Simulation summary

* spinel tricobalt tetroxide, 3 GPa: mBJ max. atomic spin moment m$_s$ 3.071 μB; vs experiment: Co3O4 (normal spinel, Fd-3m) at ambient pressure: ordered moment 3.02 μB (for Co)
* Na$_4$CuPdF$_8$ (P$\bar{1}$): PBEsol max. atomic spin moment m$_s$ 0.696 μB
* potassium chromite (KCrO$_2$) (C2/m): optB86b-vdW max. atomic spin moment m$_s$ 2.777 μB
* nickel orthotellurate (Ni$_3$TeO$_6$) (R3): LDA max. atomic spin moment m$_s$ 1.385 μB; vs experiment: ordered moment 1.93 μB (for Ni, 1.5 K, neutron powder diffraction)
* BaFe$_2$HfO$_6$ (R3): PBE max. atomic spin moment m$_s$ 3.725 μB
* Cs$_2$BiVO$_4$ (C2): PBE (remark: doubtful) max. atomic spin moment m$_s$ 1.087 μB
* BaSrV$_2$O$_6$ (P6$_3$/mmc): r2SCAN max. atomic spin moment m$_s$ 0.720 μB
* MnPSe3 (R-3), at 2 GPa: LDA max. atomic spin moment m$_s$ 3.967 μB; vs experiment: MnPSe3 (layered rhombohedral, R-3) at ambient pressure: ordered moment 4.666 μB (powder, for Mn, 15 K, neutron magnetic PDF)
* LiCa2Ni7 (P-4m2): PBE max. atomic spin moment m$_s$ 0.460 μB
* NaFeSn$_2$O$_6$ (C2/c), under biaxial strain of -0.8% in the (001) plane: r2SCAN (remark: not the ground state) max. atomic spin moment m$_s$ 4.121 μB, strain energy 0.602 meV per atom, average in-plane stress (σ$_{xx}$ + σ$_{yy}$)/2 (tensile > 0) -0.809 GPa
* EuSrO$_2$ (Pm): HSE06 max. atomic spin moment m$_s$ 6.768 μB
* Rb$_2$K$_2$Mn$_2$O$_5$ (P2$_1$/c): r2SCAN max. atomic spin moment m$_s$ 3.730 μB